crystal	space group	case	functional	remark	result	measured
SrCdCu4O6	Pmm2	-	DFT-PBEsol	-	cell volume per atom 12.4 A^3/atom	-
orthorhombic KNbO<sub>3</sub>	-	-	WC	-	cell volume per atom 12.9 A^3/atom	volume 12.94 Å³/atom (diffraction)
Mo3Ru4Al	Cmmm	-	SevenNet-0 (machine-learned potential)	-	G<sub>VRH</sub> 30.01 GPa; polycrystalline Young's modulus (Hill) 86.80 GPa; Poisson's ratio from the Hill-averaged bulk and shear moduli 0.446; polycrystalline longitudinal sound velocity 5.538 km/s; transverse sound velocity v<sub>t</sub> of the polycrystalline aggregate 1.725 km/s; Debye temperature derived from elastic moduli 238.2 K	-
NaLi<sub>2</sub>BiI<sub>6</sub>	R3	-1.5% (0001) biaxial strain	DFT-r2SCAN	-	cell volume per atom 35.5 A^3/atom	-
Nb<sub>3</sub>CoAl<sub>3</sub>Ga<sub>2</sub>	P-62m	at the lattice parameters of Nb<sub>3</sub>CoAl<sub>3</sub>Si<sub>2</sub>	DFT-PBEsol	-	magnetic moment 0.10 μB/atom	-
CuCNTe	R3m	-	DFT-PBEsol	doubtful: two programs disagree under PBEsol	lattice thermal conductivity (κ<sub>xx</sub> + κ<sub>yy</sub> + κ<sub>zz</sub>)/3 at 300 K 4.657 W m⁻¹ K⁻¹; 300 K lattice thermal conductivity (LTC) transverse to the c axis 3.906 W m⁻¹ K⁻¹; κ<sub>L</sub> along the c axis at 300 K 6.158 W m⁻¹ K⁻¹; isotropic average of the lattice thermal conductivity tensor at 300 K in the absence of isotopic disorder 4.693 W m⁻¹ K⁻¹	-
Ba<sub>2</sub>TiSnO<sub>6</sub>	Fm-3m	-	rigid-ion Morse (force field)	-	cell volume per atom 13.4 A^3/atom	-
Cs2HgPo2	C2/m	+1% uniaxial strain along [001]	PET-MAD-S 1.6 (machine-learned potential)	-	strain energy E<sub>s</sub> 0.499 meV per atom; uniaxial stress (tension positive) 0.106 GPa	-
Sr<sub>2</sub>CdSn<sub>3</sub>	Cm	-	DFT-PBEsol	without LO-TO splitting	maximum zone-center phonon frequency (no LO-TO splitting) 138 cm^-1	-
Zn<sub>6</sub>S<sub>5</sub>O	Pm	-	SevenNet-0 (machine-learned potential)	-	lowest zone-centre optic mode frequency (negative when imaginary) 63.03 cm^-1	-
Mg<sub>7</sub>ZnGe<sub>4</sub>	P-43m	-	DFT-r2SCAN	-	cell volume per atom 21.0 A^3/atom	-
Mg<sub>2</sub>Hg<sub>2</sub>ZnTe<sub>5</sub>	R3m	-	PET-OMat-S (machine-learned potential)	-	cell volume per atom 34.5 A^3/atom	-